DFT results

Y2InO (R-3m)
functional: DFT (PBEsol)
volume per atom: 20.0 Å^3/atom

ZnGa2 (Fm-3m)
functional: DFT (r2SCAN)
volume per atom: 17.9 Å^3/atom

SrLa2Se3 (P-3m1)
functional: r²SCAN+SOC
volume per atom: 29.2 Å^3/atom

In2GaAlSb2As2 (P1)
functional: hybrid DFT (HSE06)
volume per atom: 28.6 Å^3/atom

WSSe (C2/m)
functional: optPBE-vdW
volume per atom: 20.2 Å^3/atom

Mg3CdSSeTe2 (Cm), at 3 GPa
functional: DFT (PBEsol)
volume per atom: 27.2 Å^3/atom

NiGa (Cmcm)
functional: DFT (PBEsol)
volume per atom: 12.3 Å^3/atom
experimental value: NiGa (Pm-3m): volume = 12.02 Å³/atom (diffraction)

ordered Cs1.5Li1.5P (R-3m)
functional: WC
volume per atom: 30.6 Å^3/atom

Sr2Ag2PAs (P-6m2), at 3 GPa
functional: DFT (PBEsol)
volume per atom: 22.2 Å^3/atom

LiO (C2/m)
functional: DFT (PBEsol)
volume per atom: 8.8 Å^3/atom
experimental value: LiO (P63/mmc): volume = 8.47 Å³/atom (diffraction)

Lu2AgSn (Fm-3m)
functional: AM05
volume per atom: 22.8 Å^3/atom

Hf2SnS4Se2 (Cm)
functional: HSE06+D3(BJ)
volume per atom: 22.6 Å^3/atom